We ran PBEsol on a (001)-oriented surface of MoFe₂B₄ (Immm) (12.5 Å film) and found that its magnetization M is 0.32 μB/atom. We ran PBE on Zr substituting for Ta in K2TaNbO6 (Pm) (1 in 4) (remark: doubtful) and found that its net spin magnetization integrated over the cell is 0.017 Bohr magnetons and its largest on-site spin moment is 0.002 Bohr magnetons. We ran PBEsol on neutral interstitial aluminum in SrCaZr₂Al₈ (Cm) (36-atom cell, from the pure elements) and found that its energy of formation is 3.05 eV. We ran SevenNet-l3i5 (machine-learned potential) on NaBiZr₂O₆ (C2/m) and found that its arithmetic mean of the Voigt and Reuss shear moduli is 28.56 GPa, its Hill-averaged Young's modulus is 69.42 GPa, its highest Gamma-point phonon wavenumber of the calculated cell is 724.9 cm⁻¹, its ν (Hill average) is 0.215, its polycrystalline longitudinal sound velocity is 3.988 km/s and its polycrystalline shear wave velocity is 2.402 km/s. When H substituting for N (next to 3 Ti and 3 Zr) in Zr2Ti2CN3 (R-3m) (1 in 12) is calculated with PBEsol, the density of states within about 0.4 eV of the Fermi energy is 0.322 states/eV per atom. We ran PBEsol on HfSiC₂ (R3m) and found that its a-axis length is 3.289 angstrom and its unit cell dimension c is 16.73 angstrom. When a (010)-oriented surface of InGa₂Al₃N₆ (Cm) (14.4 Å film) is calculated with PBEsol, the surface energy per unit area is 2.08 J m⁻². We ran r2SCAN on SnGeBiSb₃Te₈ (Pm) and found that its formation enthalpy is -0.01 eV per atom. We ran PET-MAD-S 1.6 (machine-learned potential) on the (100) surface of Cd4HgTe5 (I-4) (20.5 Å film) and found that its surface energy per unit area is 0.47 J m⁻². When a (010)-oriented surface of ordered Zr₀.₅Ti₀.₅Si (Pmn2₁) (6.8 Å film) is calculated with PBEsol (remark: doubtful: it includes the strain energy of another functional's geometry), the surface energy per unit area is 2.59 J m⁻². We ran PBE on a (001)-oriented surface of scheelite-type RbTcO₄ (9.8 Å film) and found that its IP is 7.17 eV. We ran HSE06@PBE on a 2D sheet of MoSTe (Cm) (2 layers) and found that its theoretical E_g is 1.35 eV. When the (100) surface of TaNbRu2 (P2/m) (4.5 Å film) is calculated with r2SCAN, the work function φ is 4.53 eV. When a (112̄0)-oriented surface of Al₂NP (R3m) (6.9 Å film) is calculated with PW91, the surface energy per unit area is 0.58 J m⁻². In experiments on V4GaS8 (F-43m), the volume is 17.34 Å³/atom (diffraction). We ran PBEsol on cubic V₄GaS₈ and found that its cell volume per atom is 16.7 Å³/atom. We ran MACE-MPA-0+D3(BJ) (machine-learned potential) on Ti₄Co₄Sb₃As (P4̄3m) and found that its formation enthalpy is -0.72 eV per atom. When a (112̄0)-oriented surface of ordered Ga₀.₇₅Al₀.₂₅As (P3m1) (8.1 Å film) is calculated with CHGNet 0.3.0+D3(BJ) (machine-learned potential), the surface energy per unit area is 0.51 J m⁻². When a (110)-oriented surface of AgCuAl₂ (P4mm) (4.0 Å film) is calculated with PET-OMat-S (machine-learned potential), the surface energy per unit area is 1.01 J m⁻². When a 2D sheet of Bi₅SbTe₉ (Cm) (2 layers) is calculated with LDA, the conduction band minimum below the vacuum level is 4.73 eV. We ran HSE06@PBE on the (10-10) surface of Cs2ZrF6 (P-3m1) (5.4 Å film) and found that its theoretical E_g (direct) is 8.373 eV. We ran HSE06@PBE on a (110)-oriented surface of CsTlClBr (P4mm) (6.9 Å film) and found that its IP is 5.84 eV. We ran PBE+D3(BJ) on a 2D sheet of Hf₂VSe₆ (C2/m) (2 layers) and found that its energy of cleavage is 0.50 J m⁻². When the (11-20) surface of MgSnBi2 (R3m) (4.8 Å film) is calculated with PBE, the theoretical E_g is 0.59 eV. When a sheet of PbSnO2 (P4/nmm) (3 layers) is calculated with PBE0@PBE (remark: doubtful), the IP is 4.25 eV.